First-principles data

AM05 run on (110) Ag1 Al2 Cu2 Ni1 surface (space group P4mm), 8.6 Å film finished: work function φ = 4.55 eV
DFT (PBEsol) run on (111) fcc palladium surface, 13.4 Å film finished: N(E) within ~0.2 eV of EF = 2.237 states/eV per atom
r2SCAN meta-GGA run on Ag3As (silver arsenide) (space group P63/mmc), neutral As-site vacancy, 24-atom cell, Ag-rich finished: formation energy E_f = 0.85 eV
DFT (PBEsol) run on hcp Au (space group P63/mmc) finished: lattice parameter a = 2.867 Å, cell parameter along the c axis = 4.865 Å [experiment: a = 2.9, c = 4.88 Å (diffraction)]
DFT (PBEsol) run on RuPdNiSi6 (space group I4mm), (100) surface, 5.9 Å film finished: work function φ = 4.85 eV
DFT (PBEsol) run on LaYO3 (lanthanum yttrium oxide) (space group P3m1), (11-20) surface, 3.8 Å film finished: EA = 1.51 eV
DFT (PBE) run on NiFe, (110) film, about 9 Å thick ({100} on the underlying cubic axes), with Cu for the outermost Fe finished: N(E) within ~0.2 eV of EF = 0.804 states/eV per atom, spin polarization around the Fermi energy = -52.63 %, largest single-site spin moment (m_max) = 2.693 μB
DFT (PBEsol) run on AgAlTe2 (silver aluminum telluride) (space group Pm), substitutional Cd impurity at the Ag site (site 3 of 4), 25% Cd finished: lattice parameter a = 7.700 Å, length of lattice vector b = 7.836 Å, cell parameter along the c axis = 7.232 Å, avg. dopant–NN distance (4 neighbors) = 2.884 Å, lattice volume change on a per-atom basis = 1.226 %
DFT (PBE) run on Mg3CdTe4 (space group P-43m), neutral Cd interstitial, 32-atom cell, from the pure elements finished: formation energy E_f = 1.70 eV
DFT (PBE) run on W2Ni3Si Laves phase finished: N(E) within ~0.4 eV of EF = 0.938 states/eV per atom
DFT (PBEsol) run on Ge1 Si5 (space group C2/m) finished: formation energy = 0.01 eV atom⁻¹
DFT (PBEsol) run on As3 In5 P1 Sb1 (space group R3m) finished: calculated bandgap energy = 0.00 eV
DFT (PBEsol) run on Al2 Ni1 Ru1 (space group P4/mmm) finished: elastic stiffness c13 = 127.3 GPa, elastic stiffness c33 = 334.1 GPa, elastic stiffness c44 = 115.5 GPa
MACE-MPA-0 (machine-learned potential) run on Cd2MnS3 (space group Imm2), (010) surface, 6.0 Å film finished: surface energy per unit area = 0.42 J/m²
MACE-MPA-0 (machine-learned potential) run on CoPt (space group Pmma) finished: Voigt–Reuss–Hill shear modulus = 90.19 GPa, isotropic Young's modulus in the Voigt–Reuss–Hill (VRH) scheme = 239.2 GPa, Poisson's ratio νH in the Hill approximation = 0.326, longitudinal acoustic velocity (polycrystalline average) = 4.724 km s⁻¹, vt (polycrystal) = 2.400 km s⁻¹, Debye characteristic temperature from elastic data = 336.6 K [experiment: CoPt (phase not stated): Young's modulus = 196.13 GPa (tempered after quenching, partly ordered)]
PET-OMat-S (machine-learned potential) run on ordered CdSe0.5Te0.5 (space group P-4m2), substitutional P impurity at the Te site, under -2.4% of biaxial strain in the (001) plane, 1 in 8 finished: substitution energy E_sub = 1.02 eV
WC run on ZnO (zinc oxide), (10-10)-oriented film, about 11 Å thick, with Mg for the outermost Zn finished: ionization potential = 5.17 eV
DFT (PBEsol) run on Ag2 Co1 Cu2 Rh3 (space group P1) finished: V/N = 13.5 Å³ per atom
r2SCAN meta-GGA run on Al2 B1 In1 P4 (space group P3m1) finished: V/N = 19.5 Å³ per atom
r²SCAN+rVV10 run on GeBiInTe4, Zr substituting for Bi in a sheet, under +1% of biaxial strain in its plane, 1 in 4 (remark: doubtful) finished: work function φ = 4.67 eV
r2SCAN meta-GGA run on (001) diamond cubic silicon surface (space group Fd-3m), 5.4 Å film, hydrogen-capped finished: EA = 3.29 eV
AM05 run on Ba2 O9 Sr1 Ti3 (space group P4mm), neutral Ba-site vacancy (site 2 of 2), 30-atom cell, from the pure elements (remark: doubtful: it includes the strain energy of another functional's geometry) finished: formation energy E_f = 9.07 eV
DFT (PBE) run on Ge1 Ni1 Pt3 Si3 (space group Pm), neutral H interstitial defect, 32-atom cell finished: N(E) within ~0.4 eV of EF = 0.296 states/eV per atom
DFT (PBE) run on Ge3 Pb1 Si2 (space group Cm), substitutional Al impurity at the Si site (site 2 of 4), 25% Al finished: N(E) within ~0.4 eV of EF = 0.196 states/eV per atom